DFT results

| compound | space group | case | theory | remark | result | measured |
|---|---|---|---|---|---|---|
| cubic trinickel silicide | Pm-3m | -1.6% strain applied along the [111] axis | PET-MAD-S 1.6 (machine-learned potential) | - | E<sub>strain</sub> 2.984 meV atom⁻¹; longitudinal stress in uniaxial tension (+) or compression (−) -5.762 GPa | - |
| alpha-calcium fluoride | - | under biaxial strain of -1% in the (001) plane | PBEsol | - | volumetric mass density 3.291 g/cc; ⟨d<sub>NN</sub>⟩ 2.339 Å; min. F–1NN distance 2.339 Å; maximum distance from F to its first-shell neighbors 2.339 Å; (001) out-of-plane strain 0.595 % | unstrained CaF2 (Fm-3m): density = 3.18 g/cm³ (natural) |
| FeSi-type ruthenium monosilicide | P2<sub>1</sub>3 | - | PBEsol | doubtful: the gap is so narrow that the bands may be inverted | conduction-band effective mass 0.92 m0 | - |
| zincblende boron phosphide | F-43m | (001)-plane biaxial strain: +3%, cell clamped out of plane | PBE0 | - | calculated smallest valence-to-conduction band gap at the same k-point 4.708 eV | BP (F-43m): smallest direct gap = 4.25 eV (film, photo- and electroreflectance) |